Computed values

PET-OMat-S (machine-learned potential) gives Cs4HfTiCl12 [R-3m] (at 4 GPa) a volume of 27 A^3/atom. PET-MAD-S 1.6 (machine-learned potential) predicts that WTi3Si4 [Pmm2] (-1% uniaxial strain along [001]) has a volume of 15 A^3/atom. MACE-MPA-0 (machine-learned potential) predicts that Li₂SrTaNbO₇ [I4mm, No. 107] (uniaxially strained by -2% along [001]) has a volume of 12 A^3/atom. DFT-r2SCAN gives Ti2NbCN2 [Amm2] (-0.5% biaxial strain in the (100) plane) a volume of 10 A^3/atom. DFT-PBEsol gives MgSiAs₂O₈ [Amm2, No. 38] (uniaxially strained by +2% along [010]) a volume of 11 A^3/atom. DFT-PBEsol predicts that Zr2TiSiO8 [I-4m2] has a volume of 12 A^3/atom. DFT (LDA) gives half-Heusler NbRuSb a volume of 19 A^3/atom. In experiments on Re (P63/mmc), the volume is 14.71 Å³/atom (diffraction). optB88-vdW predicts that hexagonal close-packed rhenium has a volume of 15 A^3/atom. DFT-PBE predicts that K2Ag2SeTe [P4mm] (+1.6% uniaxial strain along [001]) has a volume of 30 A^3/atom. PET-OMat-S+D3(BJ) (machine-learned potential) gives TiGeO₄ [Cmmm, No. 65] ((001) biaxial strain, ε = -1.6%) a volume of 10 A^3/atom. PBE+D3 predicts that AuAlCl₄ [R-3m, No. 166] has a volume of 22 A^3/atom. DFT (LDA) predicts that Al₅P₂As₃ [R3m, No. 160] has a volume of 21 A^3/atom.